compound, symmetry, system, lab value, functional, remark, result
zinc-blende InSb, -, -, volume = 33.98 Å³/atom (diffraction), LDA, -, volume 34 Å^3/atom
VInSbF6, P3, +1% biaxial strain in the (0001) plane, -, r2SCAN+rVV10, without LO-TO splitting, highest-frequency Γ mode without LO–TO splitting 457 cm⁻¹
Ca2HgSi, Fm-3m, -, -, r2SCAN, -, volume 25 Å^3/atom
AgInSeTe, I212121, -, -, HSE06, -, calculated E_g (direct) 0.935 eV
La2PdZn, Amm2, -, -, mBEEF, doubtful: it includes the strain energy of another functional's geometry, ΔH_f -0.6 eV/atom
Li3Se2TaTe2, Cmm2, uniaxial [010] strain of +0.75%, -, PET-OMat-S (machine-learned potential), -, strain energy E_s 0.060 meV atom⁻¹; longitudinal stress in uniaxial tension (+) or compression (−) 0.078 GPa
CuRh2Zr, P4/mmm, -, -, rev-vdW-DF2, -, volume 15 Å^3/atom
CoGaMn2, P4mm, -, -, SCAN, -, density of states within about 0.2 eV of the Fermi energy 0.539 states/eV per atom; average Fermi velocity 3.345 10⁵ m/s; DOS spin polarization near E_F -13.82 %; max. atomic spin moment m_s 3.258 μB